DFT results

PET-OMAD-S (machine-learned potential) run on TiSi3C4 [Cm] finished: lowest optical phonon at the zone centre (negative if imaginary) = 141.4 cm⁻¹
r2SCAN+rVV10 run on MgCdTe2 [I-42d] finished: volume = 34 Å³ per atom
DFT-LDA run on Cu2CoNi [Fm-3m], at 6 GPa finished: net moment = 0.4 μB per atom
DFT (PBEsol) run on AlInPAs [Pmm2] (remark: without LO-TO splitting) finished: top optical phonon = 399 cm⁻¹
DFT (PBEsol) run on Ti2Mg3O7 [Cmc2_1], (001) plane strained biaxially by +2.4% finished: energy relative to the unstrained cell = 9.833 meV/atom, mean in-plane stress, positive in tension = 6.636 GPa
PET-OMat-S (machine-learned potential) run on ordered Hg0.5Zn0.5Te [P-4m2] finished: volume = 33 Å³ per atom
DFT (PBE) run on bcc Fe finished: volume = 11 Å³ per atom [experimental value: volume = 11.84 Å³/atom (diffraction)]
DFT-LDA run on CuO [P6_3mc] finished: density of states within about 0.2 eV of the Fermi level = 1.153 states/eV per atom, mean Fermi velocity = 2.233 10⁵ m/s